DFT results

Ba3Lu4O9 [C2/m] was studied in HSE06 hybrid DFT, where its calculated VBM–CBM gap equals 4.25 eV. In the lab, Ba3Lu4O9 (R3) shows a band gap of 5.64 eV (powder, diffuse reflectance). LiMgPdSn-type HfVCrAl was studied in r2SCAN+rVV10, where its calculated VBM–CBM gap equals 1.25 eV. Within r2SCAN meta-GGA, LaMn2Ni3 [Pmma] is found to have a calculated VBM–CBM gap of 0.00 eV. Within HSE06 hybrid DFT, HgPt2I6 [P-1] is found to have a calculated VBM–CBM gap of 1.95 eV. Within HSEsol, Rb2PdI6 [I4/m] is found to have a calculated VBM–CBM gap of 0.88 eV. KLaF4 [P21/m] was studied in r2SCANh, where its calculated VBM–CBM gap equals 8.67 eV. BiAu2Br5 [I4/m] was studied in HSE06 hybrid DFT, where its calculated VBM–CBM gap equals 0.63 eV. perovskite NaSbO3 [Pnma] was studied in DD-r2SCANH with spin-orbit coupling, where its calculated VBM–CBM gap equals 4.34 eV. As measured, NaSbO3 (ilmenite, R-3) has a band gap of 3.6 eV. RaAgSeF [Cmme] was studied in DD-r2SCANH with spin-orbit coupling, where its calculated VBM–CBM gap equals 3.59 eV. Within HSE06 hybrid DFT, PbThO3 [Pm-3m] is found to have a calculated VBM–CBM gap of 1.95 eV. fluorite-type SnO2 was studied in HSE06 hybrid DFT, where its calculated VBM–CBM gap equals 1.82 eV. When SnO2 (phase not stated) is measured, the band gap is 3.6 eV (bulk, approximate). Within HSE06 hybrid DFT, BaPdP2 [Cmcm] is found to have a calculated VBM–CBM gap of 0.00 eV.